Simulation summary

When InAlSb<sub>2</sub> [P-4m2] ((110) plane strained biaxially by -1%) is calculated with revTPSS, the hole mass (harmonic mean over directions) is 0.109 m_e, the energy relative to the unstrained cell is 1.512 meV/atom and the mean in-plane stress, positive in tension is -0.695 GPa.

When InGaSSe [P-6m2] is calculated with LDA, the hole mass (harmonic mean over directions) is 0.259 m_e.

When MgCr<sub>2</sub>O<sub>4</sub> (magnesium chromite) [I4<sub>1</sub>/amd] ((001) biaxial strain, ε<sub>∥</sub> = +3%, ε<sub>⊥</sub> = 0) is calculated with PBEsol, the hole mass (harmonic mean over directions) is 2.320 m_e, the largest spin moment on one atom is 2.740 μB, the energy relative to the unstrained cell is 22.36 meV/atom and the mean in-plane stress, positive in tension is 11.45 GPa. As measured, unstrained MgCr2O4 (I41/amd) has an ordered moment of 1.94 μB (for Cr, neutron diffraction).

When CrGaO<sub>3</sub> [R32] is calculated with PBEsol (remark: doubtful), the hole mass (harmonic mean over directions) is 3.685 m_e.